r2SCAN+rVV10 run on In3AsS3 (space group R3m, No. 160), (11-20)-oriented surface finished: ionization potential (IP) = 4.91 eV
r2SCAN+rVV10 run on InGeSe3 (space group R-3, No. 148), (0001)-oriented surface finished: ionization potential (IP) = 6.13 eV
r2SCAN run on La3YO6 (space group R-3), (21-34) surface finished: ionization potential (IP) = 4.27 eV
r2SCAN run on β-CuSCN (space group R3m, No. 160), (11-20)-oriented surface finished: ionization potential (IP) = 5.05 eV [measured: CuSCN (3-layer polytype, R3m): ionisation energy = 5.72 eV (film, nanostructure, synchrotron photoemission)]
r2SCAN+U run on Mg2VO3 (space group P-3m1, No. 164), (10-12)-oriented surface finished: ionization potential (IP) = 2.24 eV
r2SCAN run on Tl2PbO4 (space group Fd-3m), (111) surface finished: ionization potential (IP) = 4.92 eV
r2SCAN run on Cu2ZnSiTe2S2 (space group C2, No. 5), (100)-oriented surface finished: ionization potential (IP) = 4.73 eV
r2SCAN run on CdO (space group P63/mmc), (0001) surface finished: ionization potential (IP) = 5.33 eV
r2SCAN+rVV10 run on MgCd2Te3 (space group Imm2, No. 44), (100)-oriented surface finished: ionization potential (IP) = 5.82 eV
r2SCAN run on Li2GeO3 (space group Cmc21), (100) surface finished: ionization potential (IP) = 6.48 eV
r2SCAN+rVV10 run on BaIn4Se7 (space group Pmn21), (100) surface finished: ionization potential (IP) = 5.06 eV
r2SCAN run on MgZn2P2 (space group P-3m1, No. 164), (0001)-oriented surface finished: ionization potential (IP) = 4.50 eV
r2SCAN run on stannite Cu2ZnSiTe4 (space group I-42m, No. 121), (001)-oriented surface finished: ionization potential (IP) = 4.66 eV
r2SCAN run on 6H-Ba4Ta2O9 (space group P63/m, No. 176), (0001)-oriented surface finished: ionization potential (IP) = 3.50 eV
r2SCAN run on BaCa2O3 (space group P-3m1, No. 164), (10-12)-oriented surface finished: ionization potential (IP) = 3.72 eV
r2SCAN run on chalcopyrite CuGaS2, (110)-oriented surface finished: ionization potential (IP) = 5.49 eV
r2SCAN run on In2Te2S (space group Cc), (010) surface finished: ionization potential (IP) = 5.63 eV
r2SCAN run on AsClF2 (space group Ama2, No. 40), (010)-oriented surface finished: ionization potential (IP) = 8.25 eV
r2SCAN run on sodalite-type Ca4Al6O13, (110)-oriented surface finished: ionization potential (IP) = 4.81 eV
r2SCAN+rVV10 run on ZnInAlSe4 (space group I-4), (100) surface finished: ionization potential (IP) = 6.11 eV
r2SCAN+rVV10 run on Bi2Sn3Te6 (space group R-3m), (0001) surface finished: ionization potential (IP) = 4.84 eV
r2SCAN run on RbAgPS3 (space group C2/m, No. 12), (110)-oriented surface finished: ionization potential (IP) = 5.09 eV
r2SCAN run on Dy2MgTiO6 (space group P21/c), (111) surface (remark: 4f levels left out) finished: ionization potential (IP) = 6.62 eV
r2SCAN+rVV10 run on Nd2(CN2)3 (space group C2/m, No. 12), (100)-oriented surface (remark: 4f levels left out) finished: ionization potential (IP) = 5.47 eV